Calculated properties

## Mg2CdZnO4 (No. 115)
LDA results
remark: without LO-TO splitting
maximum zone-center phonon frequency (no LO-TO splitting): 626 cm-1

## ordered Ge0.25Si0.75C (No. 115), +3% strain along [001], no Poisson relaxation
GFN1-xTB (tight binding) results
calculated lowest direct band-gap energy E_dir: 2.385 eV

## Ag2ZnSiS2Se2 (No. 42)
r²SCAN results
atomic volume: 22 Å³/atom

## Ba2SrW2O9 (No. 166), under +3.38% shear between [1-100] and [0001]
HSE results
calculated lowest direct band-gap energy E_dir: 4.136 eV

## Ta2Mo3 (No. 69)
TM results
DOS near E_F (about ±0.2 eV): 0.577 states/eV per atom

## BaSrCu2Ga2 (P-3m1)
GGA-PBEsol results
DOS near E_F (about ±0.2 eV): 0.899 states/eV per atom
ħω_p (directional average): 4.689 eV
in-plane Drude plasma frequency: 5.184 eV
direction-averaged ρλ: 12.71 10⁻¹⁶ Ω m²
basal-plane ρλ: 10.83 10⁻¹⁶ Ω m²
ρλ figure of merit for c-axis transport: 19.43 10⁻¹⁶ Ω m²

## KLa2NbO6 (C2/m), -1.5% biaxial strain in the (010) plane
PET-OMat-S (machine-learned potential) results
atomic volume: 16 Å³/atom

## AgSnGaF6 (No. 149), -3% (11-20) biaxial strain, out-of-plane dimension fixed
LDA results
calculated band gap: 2.2 eV

## PbWO3 (No. 221)
HSE12 results
remark: without LO-TO splitting
maximum zone-center phonon frequency (no LO-TO splitting): 588 cm-1

## RhPt2Sn (No. 123), +2.4% strain along [110], no Poisson relaxation
GGA-PBEsol results
DOS near E_F (about ±0.2 eV): 0.651 states/eV per atom
mean carrier speed at the Fermi energy: 2.911 10⁵ m/s
energy relative to the unstrained structure: 10.02 meV atom⁻¹
σ (uniaxial, tension positive): 7.990 GPa

## YNi3Zn2 (No. 191)
GGA-PBEsol results
DOS near E_F (about ±0.2 eV): 0.484 states/eV per atom
G_VRH: 70.95 GPa
isotropic Young's modulus in the Voigt–Reuss–Hill (VRH) scheme: 181.8 GPa
c11: 220.8 GPa
c12: 84.48 GPa
c13: 92.64 GPa

## ScGe2SbSe4S (No. 8)
HSE results
mass per unit volume: 4.793 g/cm3
mean NN distance: 2.546 Å
a: 12.68 Å
unit cell dimension b: 5.547 Å
lattice parameter c: 9.069 Å
cell angle beta (conventional cell): 134.2 °

## In4Sn3GeBi4 (Cm)
GGA-PBEsol results
mass per unit volume: 8.822 g/cm3
mean NN distance: 3.168 Å
a: 10.06 Å
unit cell dimension b: 10.20 Å
lattice parameter c: 6.819 Å
cell angle beta (conventional cell): 112.0 °

## MgGeP2 (No. 115), ε_[100] = -0.5%, uniaxial
HSE results
atomic volume: 22 Å³/atom

## TiSiC2 (P-4m2), at 5 GPa
GLLB-SC results
calculated lowest direct band-gap energy E_dir: 1.592 eV

## moncheite (PtTe2), -2.4% (0001) biaxial strain, out-of-plane dimension fixed
rSCAN results
DOS near E_F (about ±0.2 eV): 0.393 states/eV per atom
mean carrier speed at the Fermi energy: 5.482 10⁵ m/s
energy relative to the unstrained structure: 19.90 meV atom⁻¹
mean biaxial stress (tension positive): -5.314 GPa

## Ag3NbS2Te2 (No. 35)
M06-SX results
calculated band gap: 2.0 eV

## Hf2TaReS4Se4 (C2/m)
r2SCAN+rVV10 results
DOS near E_F (about ±0.4 eV): 0.466 states/eV per atom

## Zr3CuAl3Si2 (P-62m)
r²SCAN results
atomic volume: 17 Å³/atom

## Sn2PbSiO8 (Imm2)
GGA-PBEsol results
lowest zone-centre optic mode frequency (negative when imaginary): 69.05 cm-1

## Fe2Pt3 (I4/mmm), on the lattice of Fe2Ni3
AM05 results
DOS near E_F (about ±0.2 eV): 1.204 states/eV per atom
spin polarization near E_F: 17.03 %
maximum atom-resolved spin moment: 2.006 μ_B

## chalcopyrite CuInSe2, +2.4% biaxial strain parallel to (110)
PET-OMat-S (machine-learned potential) results
energy relative to the unstrained structure: 8.667 meV atom⁻¹
mean biaxial stress (tension positive): 2.225 GPa

## HgCu2S2Te (No. 156)
GGA-PBEsol results
atomic volume: 21 Å³/atom

## ScZrAu6 (P4/mmm)
r²SCAN results
enthalpy of formation: -0.4 eV atom⁻¹

## BaPt3 (No. 166)
HSE results
c44: 2.42 GPa
ν_H: 0.326

## V3In (Pm-3n)
r²SCAN results
remark: without LO-TO splitting
maximum zone-center phonon frequency (no LO-TO splitting): 250 cm-1

## Li7O2Cl3 (I4/mmm)
PET-OMat-S (machine-learned potential) results
bulk elastic modulus: 44 GPa

## H2InI5 (No. 1)
HSE06+D3(BJ) results
atomic volume: 34 Å³/atom

## ScAgSe2 (R3m), +3% uniaxial strain along [0001]
GGA-PBEsol results
atomic volume: 23 Å³/atom

## Zr2Sn3S7Se3 (No. 156)
rVV10 results
calculated band gap: 0.6 eV

## orthorhombic tridymite (SiO2) (No. 20), ε_[100] = -0.8%, uniaxial
GGA-PBEsol results
remark: without LO-TO splitting
maximum zone-center phonon frequency (no LO-TO splitting): 1233 cm-1
experiment: unstrained SiO2 (rutile (stishovite), P42/mnm): highest zone-centre phonon = 967 cm⁻¹ (Raman scattering)

## rhombohedral double perovskite Ba2BiTaO6, -1% biaxial strain parallel to (10-10)
r²SCAN results
remark: without LO-TO splitting
maximum zone-center phonon frequency (no LO-TO splitting): 780 cm-1